First-principles data

[HSE06@PBE] InTe (space group P6_3/mmc, hexagonal): computed band gap = 0.92 eV [experimental value: InTe (P63/mmc): band gap 1.8 eV (film, 2 layers, scanning tunnelling spectroscopy)]
[PBE] Al2CoMo (space group P4/mmm, tetragonal), Fe_Mo defect, 1 in 8: density of states within about 0.4 eV of the Fermi level = 0.627 states/eV per atom, spin polarisation near the Fermi level = 4.71 %, net spin moment of the cell = 6.211 μB, largest spin moment on one atom = 2.544 μB
[SevenNet-l3i5+D3(BJ) (machine-learned potential)] 1T-SnSe2, 2D form, 5 layers: cleavage energy = 0.34 J/m²
[PBEsol] tetragonal rutile SnO2, N_O defect, under +3% of biaxial strain in the (001) plane, 12.5% N: net spin moment of the cell = 1 μB, largest spin moment on one atom = 0.771 μB
[PBE] VTi2Zr3C6(010) (space group C2/m, monoclinic), 9.6 Å film: computed band gap = 0.00 eV
[optB88-vdW] wurtzite CdTe(11-20), 9.2 Å film: ionization potential = 5.58 eV [experimental value: CdTe (F-43m): ionisation energy 5.8 eV]
[SevenNet-0 (machine-learned potential)] PbSrNb2O6 (space group I-42m), (100) surface, 8.6 Å film: surface energy = 0.71 J/m²
[LDA] ordered Hf0.5Zr0.5S1.5Te0.5 (space group P3m1, trigonal): density of states within about 0.4 eV of the Fermi level = 0.210 states/eV per atom